DFT (r2SCAN) predicts that Ra$_2$GdBiO$_6$ (radium gadolinium bismuth oxide) (space group #123) has a density of 8.96 g/cm³, an energy above competing phases of 101 meV/atom, a cohesive energy of 5.10 eV/atom and a states at Fermi level of 0.16 per eV per atom.
r2SCAN+U+rVV10 gives K$_2$MnCl$_5$ (potassium manganese chloride) (space group #123) a density of 2.30 g/cm³ and an energy above competing phases of 33 meV/atom.
DFT (PBE) gives rhombohedral perovskite AlLaO$_3$ a bulk modulus of 180 GPa. In experiments on it, the bulk modulus is 177 GPa (rhombohedral perovskite, XRD).
DFT (r2SCAN) predicts that intermetallic Ca$_2$ZnBi$_2$ (space group #59) has a net moment of 0.0 μB/atom.
DFT (r2SCAN) gives Cs$_2$TeO$_3$ (space group #147) a density of 4.59 g/cm³, an energy above competing phases of -122 meV/atom and a cohesive energy of 3.64 eV/atom.
r2SCAN+rVV10 predicts that SOF$_4$ (space group #44) has a net moment of 0.0 μB/atom.
DFT (r2SCAN) gives Li$_3$CuCr$_8$Se$_{16}$ (lithium copper chromium selenide) (space group #115) a volume of 21 Å³/atom.
DFT (r2SCAN) gives intermetallic Y$_{12}$Ni$_7$ (space group #204) an energy of formation of -0.2 eV/atom.
hybrid DFT (HSE06) predicts that cinnabar-type HgSe has a calculated least direct gap of 1.49 eV. In the lab, HgSe (F-43m) shows a band gap of 0.0 eV (zero-gap material).
PBEsol+DMFT at 600 K with a fixed double counting gives intermetallic ThCo$_2$Sn$_2$ (space group #129) a magnetic ions' share of the states at the poorer edge of the gap by DMFT, taken as 0 if there is no gap or a wide band sets it of 0.0 %.
r2SCAN+rVV10 predicts that PdSe$_2$Br$_6$ (space group #2) has a calculated band gap of 1.4 eV.
r2SCAN+rVV10 gives TlCu$_2$PtO$_4$ (thallium copper platinum oxide) (space group #139) a net moment of 0.0 μB/atom.
DFT (r2SCAN) predicts that MoBr2Cl (space group C2/c) has a largest atomic moment of 1.96 μB, a magnetisation of 0.00 T and a lead of parallel spins over the best other order of -32 meV per magnetic atom.
r2SCAN+U predicts that FeAuF$_6$ (iron gold fluoride) (space group #148) has an energy of formation of -1.8 eV/atom.
LDA against the same mixture gives Co2TaAl (space group Fm-3m) (compare: mixture) an energy in LDA above the mixture of its competing phases of -66 meV per atom.
DFT (PBE) predicts that Ta3Nb7Si4B2 (space group Cm) has an energy of formation of -0.7 eV/atom.